Computed values

compound & space group & case & observed & functional & remark & volume [Å³/atom] \\
\hline
intermetallic AuGa & P-6m2 & - & AuGa (Pnma): volume 17.14 Å³/atom (diffraction) & N12 & - & 19.0 \\
intermetallic Pt3Ag2 & P-3m1 & - & - & r²SCAN+SOC & - & 15.9 \\
intermetallic HfZrGa & P4/nmm & - & - & DFT-HSE06 & - & 20.6 \\
HgZn3SSe3 & P3m1 & - & - & DFT-r2SCAN & - & 23.5 \\
Ag2HgGeTe4 & I-4 & (001) in-plane biaxial strain of -0.75% & - & DFT-HSE06 & - & 32.3 \\
titanium vanadium silicide (Ti2VSi3) & Amm2 & 12 GPa & - & PET-OMat-S (machine-learned potential) & - & 13.1 \\
tin tantalum niobium oxide (SnTaNbO6) & Cm & (001) in-plane biaxial strain of +0.5% & - & Hartree-Fock & doubtful: it relaxed to a cell whose proportions differ from the given one's by over 8% & 16.9 \\
Au2AgNiIn2 & C2 & - & - & DFT-PBEsol & - & 17.8 \\
tetragonal BaO2 & - & uniaxial strain ∥ [110]: -1.5% & unstrained BaO2 (I4/mmm): volume 16.33 Å³/atom (diffraction) & DFT (LDA) & - & 15.4 \\
Zr4V4SnGe3 & I4mm & - & - & optPBE-vdW & - & 17.8 \\
scandium sulfide (ScS2) & C2/m & - & - & PET-OMat-S (machine-learned potential) & - & 19.8 \\
cesium silver hafnium fluoride (CsAgHfF6) & P312 & - & - & DFT-PBEsol & - & 21.7 \\
ordered Pd4Te0.5S0.5 & P-4 & (001) in-plane biaxial strain of -0.8% & - & DFT-PBEsol & - & 15.5 \\
intermetallic SrLiBi & I41md & - & - & DFT-HSE06 & - & 30.4 \\
LiZn2ScSe4 & I-42m & - & - & vdW-DF2 & - & 26.6 \\
Fr2TlInCl6 & Fm-3m & - & - & DFT-HSE06 & - & 35.3 \\
Cs2Na2SeTe & P4mm & - & - & PBEsol+SOC & - & 35.8 \\
ZrNb & P4/nmm & - & - & vdW-DF-cx & - & 19.9 \\
Hf2MoC3 & P-3m1 & - & - & DFT-r2SCAN & - & 11.7 \\
Sr3Ca3CoCu2Al3 & Cm & - & - & DFT-r2SCAN & - & 31.0 \\
Ga2O3 & R3m & -0.5% biaxial strain in the (0001) plane & unstrained Ga2O3 (C2/m): volume 10.44 Å³/atom (273 K, diffraction) & MACE-MPA-0 (machine-learned potential) & - & 10.5 \\
intermetallic MgCdZn & Imma & - & - & WC & - & 18.3 \\
InGa3N3Sb & Pm & - & - & PET-OMat-S (machine-learned potential) & - & 18.6 \\
InGa2N2Sb & Cm & - & - & MACE-MPA-0 (machine-learned potential) & - & 20.1 \\
CaMg2Bi2 & P-3m1 & at 1 GPa & CaMg2Bi2 (P-3m1) at ambient pressure: volume 29.57 Å³/atom (173 K, diffraction) & r²SCAN-L & - & 29.0 \\
GeSi2 & I-4m2 & (001) in-plane biaxial strain of -3% & - & SCAN & - & 20.1 \\
ordered Sr0.5Ca0.5Ir2Ge2 & Cmmm & - & - & SCAN & - & 18.0 \\
intermetallic YScCu2Ga2 & P-3m1 & 9 GPa & - & DFT (LDA) & - & 15.6 \\
intermetallic Sc2ZrZn & P4/mmm & - & - & DFT-PBEsol & - & 20.3 \\
lanthanum gallium aluminum nitride (LaGa6AlN8) & P-42m & - & - & WC & - & 12.5 \\
intermetallic BaEu3Zn2 & P4mm & - & - & DFT-PBEsol & - & 31.3 \\
Sc6YInO12 & R-3 & - & - & MACE-MPA-0 (machine-learned potential) & - & 12.8 \\